Computed values

| Formula | Space group | Theory | Result | observed |
|---|---|---|---|---|
| antimony telluride | P2<sub>1</sub>/m, monoclinic | hybrid DFT (HSE06) | ρ<sub>calc</sub> 5.861 g cm⁻³; avg. NN distance r<sub>NN</sub> 2.935 Å; unit-cell edge length a 7.515 Å; b-axis lattice constant 4.254 Å; lattice constant c 11.31 Å; conventional unit cell angle β 101.0 degrees | Sb2Te3 (rhombohedral, R-3m): density = 6.5 g/cm³ |
| InPd<sub>2</sub>Ga | Cmcm, orthorhombic | DFT (r2SCAN) | ρ<sub>calc</sub> 10.24 g cm⁻³; avg. NN distance r<sub>NN</sub> 2.635 Å; unit-cell edge length a 6.866 Å; b-axis lattice constant 8.811 Å; lattice constant c 4.260 Å; average In-site bond length (14 nearest neighbors) 2.978 Å | - |
| NbMoSSe<sub>3</sub> | P3m1, trigonal | r2SCAN+D3(BJ) | ρ<sub>calc</sub> 6.149 g cm⁻³; avg. NN distance r<sub>NN</sub> 2.518 Å; unit-cell edge length a 3.350 Å; lattice constant c 12.72 Å; average Mo-site bond length (6 nearest neighbors) 2.534 Å | - |
| MnIn4 | Im-3m | DFT (r2SCAN) | ρ<sub>calc</sub> 7.024 g cm⁻³; avg. NN distance r<sub>NN</sub> 2.703 Å; unit-cell edge length a 6.241 Å; average In-site bond length (2 nearest neighbors) 2.703 Å | - |
| ZrTiVS6 | P3m1 | r2SCAN+D3(BJ) | ρ<sub>calc</sub> 3.583 g cm⁻³; avg. NN distance r<sub>NN</sub> 2.451 Å; unit-cell edge length a 3.463 Å; lattice constant c 17.06 Å; average V-site bond length (6 nearest neighbors) 2.404 Å | - |
| HgTl | Pm-3m | DFT (PBEsol) | ρ<sub>calc</sub> 12.74 g cm⁻³; avg. NN distance r<sub>NN</sub> 3.248 Å; unit-cell edge length a 3.751 Å; average Hg-site bond length (8 nearest neighbors) 3.248 Å | a = 3.715 Å (diffraction) |
| BaLaNi<sub>2</sub>Bi<sub>2</sub> | P-3m1, trigonal | DFT (r2SCAN) | ρ<sub>calc</sub> 8.197 g cm⁻³; avg. NN distance r<sub>NN</sub> 2.884 Å; unit-cell edge length a 4.510 Å; lattice constant c 9.335 Å; average Bi-site bond length (3 nearest neighbors) 2.614 Å | - |
| MgTiAuPt | F-43m, cubic | DFT (r2SCAN) | ρ<sub>calc</sub> 11.79 g cm⁻³; avg. NN distance r<sub>NN</sub> 2.769 Å; unit-cell edge length a 6.396 Å; average Au-site bond length (12 nearest neighbors) 2.912 Å | - |
| Y<sub>2</sub>CdCu<sub>3</sub> | P4mm, tetragonal | DFT (r2SCAN) | ρ<sub>calc</sub> 6.993 g cm⁻³; avg. NN distance r<sub>NN</sub> 2.757 Å; unit-cell edge length a 3.472 Å; lattice constant c 9.475 Å; average Cd-site bond length (14 nearest neighbors) 3.181 Å | - |
| V<sub>2</sub>MoRuN<sub>2</sub> | C2, monoclinic | DFT (r2SCAN) | ρ<sub>calc</sub> 8.204 g cm⁻³; avg. NN distance r<sub>NN</sub> 2.007 Å; mean interatomic distance between vanadium and its 3 nearest neighbouring atoms 2.032 Å | - |
| ZrGe2 | Fddd | DFT (r2SCAN) | ρ<sub>calc</sub> 7.239 g cm⁻³; avg. NN distance r<sub>NN</sub> 2.733 Å; unit-cell edge length a 5.264 Å; b-axis lattice constant 8.993 Å; lattice constant c 9.167 Å; average Zr-site bond length (14 nearest neighbors) 3.075 Å | - |
| CuHf3N4 | Pm-3m | DFT (r2SCAN) | ρ<sub>calc</sub> 12.23 g cm⁻³; avg. NN distance r<sub>NN</sub> 2.232 Å; unit-cell edge length a 4.463 Å; average Cu-site bond length (6 nearest neighbors) 2.232 Å | - |
| La2TaVO8 | I-4m2 | DFT (r2SCAN) | ρ<sub>calc</sub> 5.554 g cm⁻³; avg. NN distance r<sub>NN</sub> 1.898 Å; unit-cell edge length a 7.529 Å; lattice constant c 6.727 Å; mean interatomic distance between vanadium and its 4 nearest neighbouring atoms 1.721 Å; mean interatomic distance between tantalum and its 4 nearest neighbouring atoms 1.851 Å | - |
| Cu<sub>7</sub>Te | Fm-3m, cubic | DFT (PBEsol) | ρ<sub>calc</sub> 9.224 g cm⁻³; avg. NN distance r<sub>NN</sub> 2.631 Å; unit-cell edge length a 7.442 Å; average Cu-site bond length (12 nearest neighbors) 2.631 Å | - |
| CdMgSn | P4/nmm, tetragonal | r2SCAN+rVV10 | ρ<sub>calc</sub> 5.964 g cm⁻³; avg. NN distance r<sub>NN</sub> 2.920 Å; unit-cell edge length a 4.466 Å; lattice constant c 7.131 Å; average Mg-site bond length (12 nearest neighbors) 3.110 Å | - |
| Ta<sub>7</sub>Pt | I4/mmm, tetragonal | DFT (r2SCAN) | ρ<sub>calc</sub> 17.33 g cm⁻³; avg. NN distance r<sub>NN</sub> 2.809 Å; unit-cell edge length a 4.612 Å; lattice constant c 13.17 Å; average distance from the Ta site to its first coordination shell 2.985 Å | - |
| ReRh<sub>2</sub> | Immm, orthorhombic | DFT (r2SCAN) | ρ<sub>calc</sub> 15.58 g cm⁻³; avg. NN distance r<sub>NN</sub> 2.669 Å; unit-cell edge length a 2.693 Å; b-axis lattice constant 3.823 Å; lattice constant c 8.116 Å; average Re-site bond length (12 nearest neighbors) 2.697 Å | - |
| Hf<sub>3</sub>Co<sub>6</sub>AlIn<sub>2</sub> | Immm, orthorhombic | DFT (r2SCAN) | ρ<sub>calc</sub> 10.95 g cm⁻³; avg. NN distance r<sub>NN</sub> 2.608 Å; unit-cell edge length a 4.339 Å; b-axis lattice constant 6.148 Å; lattice constant c 13.03 Å; mean interatomic distance between aluminum and its 8 nearest neighbouring atoms 2.593 Å | - |
| Nb<sub>2</sub>IrCo<sub>3</sub> | R-3m, rhombohedral | DFT (r2SCAN) | ρ<sub>calc</sub> 11.54 g cm⁻³; avg. NN distance r<sub>NN</sub> 2.528 Å; unit-cell edge length a 4.759 Å; lattice constant c 12.20 Å; average Nb-site bond length (16 nearest neighbors) 2.867 Å | - |
| YZn<sub>4</sub>Ag | F-43m, cubic | DFT (r2SCAN) | ρ<sub>calc</sub> 7.424 g cm⁻³; avg. NN distance r<sub>NN</sub> 2.774 Å; unit-cell edge length a 7.429 Å; average Zn-site bond length (6 nearest neighbors) 2.627 Å | - |
| Sc<sub>3</sub>Zr<sub>3</sub>Ru<sub>3</sub>Cu<sub>2</sub>Pt | Imm2, orthorhombic | DFT (PBEsol) | ρ<sub>calc</sub> 8.557 g cm⁻³; avg. NN distance r<sub>NN</sub> 2.773 Å; unit-cell edge length a 4.560 Å; b-axis lattice constant 13.69 Å; lattice constant c 6.429 Å; mean interatomic distance between platinum and its 8 nearest neighbouring atoms 2.808 Å | - |
| Sr<sub>2</sub>Pb<sub>4</sub>Sb<sub>3</sub>As | Cm, monoclinic | DFT (PBEsol) | ρ<sub>calc</sub> 7.338 g cm⁻³; avg. NN distance r<sub>NN</sub> 2.996 Å; unit-cell edge length a 18.90 Å; b-axis lattice constant 4.495 Å; lattice constant c 7.767 Å; conventional unit cell angle β 97.95 degrees | - |
| Ti<sub>3</sub>NiRh<sub>2</sub> | P4/mmm, tetragonal | DFT (r2SCAN) | ρ<sub>calc</sub> 7.919 g cm⁻³; avg. NN distance r<sub>NN</sub> 2.633 Å; unit-cell edge length a 2.987 Å; lattice constant c 9.588 Å; average Ni-site bond length (12 nearest neighbors) 2.723 Å | - |
| Na2Cu2SnTe4 | C2/m | DFT (r2SCAN) | ρ<sub>calc</sub> 5.510 g cm⁻³; avg. NN distance r<sub>NN</sub> 2.797 Å; unit-cell edge length a 15.98 Å; b-axis lattice constant 4.144 Å; lattice constant c 8.120 Å; conventional unit cell angle β 116.0 degrees | - |